Computed values

DFT-PBEsol gives the (100) surface of CsRbO2 (space group Imm2) (4.2 Å film) a VBM depth below vacuum of 2.01 eV.
r2SCAN+rVV10 gives a (0 1 0) slab of ditantalum pentoxide (space group Cmmm) (19.4 Å film) a VBM depth below vacuum of 5.85 eV.
DFT-PBEsol predicts that the (100) surface of Cu2GaBS4 (space group I-4) (10.2 Å film) has a VBM depth below vacuum of 5.50 eV.
HSE06@PBE gives a (11-20) slab of PbZnS<sub>2</sub> (space group R3m) (3.9 Å film) a VBM depth below vacuum of 5.92 eV.
DFT (LDA) gives a (1 0 0) slab of YSc<sub>2</sub>InN<sub>4</sub> (space group I4/mmm) (9.3 Å film) a VBM depth below vacuum of 4.09 eV.
PBE+D3 gives a 2D form of Ga<sub>2</sub>TeSe (remark: doubtful) a VBM depth below vacuum of 5.16 eV.
When CuInSe2 (I-42d) is measured, the ionisation energy is 5.65 eV (single crystal, (011) face, photoelectron spectroscopy). DFT-HSE06 predicts that a (1 1 0) slab of α-copper indium selenide (4.1 Å film) has a VBM depth below vacuum of 5.94 eV.
DFT-PBE predicts that a 2D form of Sc<sub>4</sub>S<sub>3</sub>Se<sub>3</sub> has a VBM depth below vacuum of 6.49 eV.
DFT-PBE predicts that a 2D form of silicon(IV) sulfide has a VBM depth below vacuum of 6.61 eV.
DFT (LDA) gives a thin (110)-oriented layer of scandium(III) nitride (about 10 Å thick) a VBM depth below vacuum of 3.67 eV.
DFT-PBE predicts that the (010) surface of ZrTiO4 (space group P21212) (5.1 Å film) has a VBM depth below vacuum of 6.69 eV.
PBE+D3(BJ) gives a 2D form of Sb<sub>2</sub>Se<sub>2</sub>Te (space group R3m) (1 layer) (remark: doubtful) a VBM depth below vacuum of 5.43 eV.
In the lab, AlAs (F-43m) shows an ionisation energy of 6 eV. DFT-r2SCAN gives a (10-10) slab of WZ aluminium arsenide (3.5 Å film) a VBM depth below vacuum of 5.91 eV.
DFT-PBE gives a 2D form of hafnium(IV) selenide a VBM depth below vacuum of 5.56 eV.
In the lab, ZnSe (F-43m) shows an ionisation energy of 6.82 eV (vacuum-cleaved surface). DFT-PBE predicts that a (11-20) slab of wurtzite zinc monoselenide (space group P6<sub>3</sub>mc) (6.1 Å film) has a VBM depth below vacuum of 5.93 eV.
Experimentally, CdSe (P63mc) has an ionisation energy of 6.62 eV (photoemission). RPBE predicts that a (10-10) slab of wurtzite cadmium(II) selenide (space group P6<sub>3</sub>mc) (11.2 Å film) has a VBM depth below vacuum of 5.56 eV.
DFT-PBEsol predicts that a (0001) slab of hexagonal lanthanum sesquioxide (space group P-3m1) (12.1 Å film) has a VBM depth below vacuum of 5.55 eV.
DFT-PBEsol predicts that a (0 1 0) slab of K<sub>4</sub>NaCl<sub>5</sub> (space group Immm) (12.3 Å film) has a VBM depth below vacuum of 6.23 eV.
DFT-PBE gives a (0 1 0) slab of Al<sub>2</sub>GeSiO<sub>7</sub> (space group Cm) (3.9 Å film) a VBM depth below vacuum of 5.69 eV.
DFT-PBEsol gives a 2D form of GaAlO<sub>3</sub> (remark: doubtful) a VBM depth below vacuum of 8.48 eV.
DFT-PBEsol predicts that a (11-20) slab of HgZnS<sub>2</sub> (space group P3m1) (3.9 Å film) has a VBM depth below vacuum of 6.08 eV.
DFT-PBE gives a (11-20) slab of SrCaSTe (space group R3m) (11.0 Å film) a VBM depth below vacuum of 4.22 eV.
r2SCAN+D4 gives neutral Va<sub>Bi</sub> (site 3 of 3) in a sheet of Bi<sub>3</sub>SbS<sub>6</sub> (30-atom cell) (remark: doubtful) a VBM depth below vacuum of 5.66 eV.
PBE+D3(BJ) gives a sheet of 6R-PbI2 (space group R-3m) (4 layers) a VBM depth below vacuum of 6.12 eV.